Computed values

Ca4GeP4 in P42/nmc, at 600 K by r2SCAN meta-GGA → 50% thermal conductivity accumulation frequency at 100 nm grain size 60 cm-1, 90% thermal conductivity accumulation frequency at 100 nm grain size 167 cm-1
AuCu3-type LuGa3 by r2SCAN meta-GGA → temperature coefficient of resistance (TCR) at 300 K 0.35 % per K, 77 K resistivity 2.3 μΩ cm, resistivity of a 8 nm nanowire along the most favorable of the three axes at 300 K 24 μΩ cm, current-weighted average electron MFP ⟨ℓ⟩ at 300 K 7.9 nm, Drude relaxation time at 300 K 6.9 fs, electronic heat conductivity λ_e at 300 K by the Wiedemann–Franz–Lorenz law 58 W m⁻¹ K⁻¹
Ti2Ni-type Mg2Pd by r2SCAN meta-GGA → vibrational Helmholtz energy A_vib at 50 K 33 meV atom⁻¹, vibrational Helmholtz energy A_vib at 100 K 29 meV atom⁻¹, vibrational Helmholtz energy A_vib at 200 K 11 meV atom⁻¹, vibrational Helmholtz energy A_vib at 298 K -17 meV atom⁻¹, vibrational Helmholtz energy A_vib at 600 K -147 meV atom⁻¹, vibrational Helmholtz energy A_vib at 1000 K -379 meV atom⁻¹
WMo3Se2S6 in P-6m2 by r²SCAN and r²SCAN+rVV10 → electronic contribution to the dielectric constant 11.8, ionic permittivity 0.14, refractive index n 3.44, optical anisotropy Δn 1.403, reflectivity below the band gap 0.302, electronic polarizability 41.9 Å³ per formula unit
NaP in P212121 by r2SCAN meta-GGA → main Raman peak position 356 cm-1, percentage of the total Raman spectral area in the strongest line 15, Raman efficiency of the strongest peak 560 ×10⁻⁹ per cm per sr, Raman efficiency (total) 3700 ×10⁻⁹ per cm per sr, mean optical dielectric constant 7.00
disodium oxalate in P21/c by r2SCAN meta-GGA → electronic contribution to the dielectric constant 2.28, ionic permittivity 2.87, refractive index n 1.51, optical anisotropy Δn 0.169, reflectivity below the band gap 0.041, electronic polarizability 6.64 Å³ per formula unit; vs measured: refractive index = 1.415 (at 589 nm, least principal value)
molybdenum(V) oxide in Pmmn, at 300 K by r²SCAN+U+rVV10 → frequency ω at which the normalized cumulative κ_L reaches 50% 79 cm-1, frequency ω at which the normalized cumulative κ_L reaches 90% 330 cm-1
SrMoO4 in P21/c, at 300 K by r2SCAN meta-GGA → 50% thermal conductivity accumulation frequency at 100 nm grain size 64 cm-1, 90% thermal conductivity accumulation frequency at 100 nm grain size 331 cm-1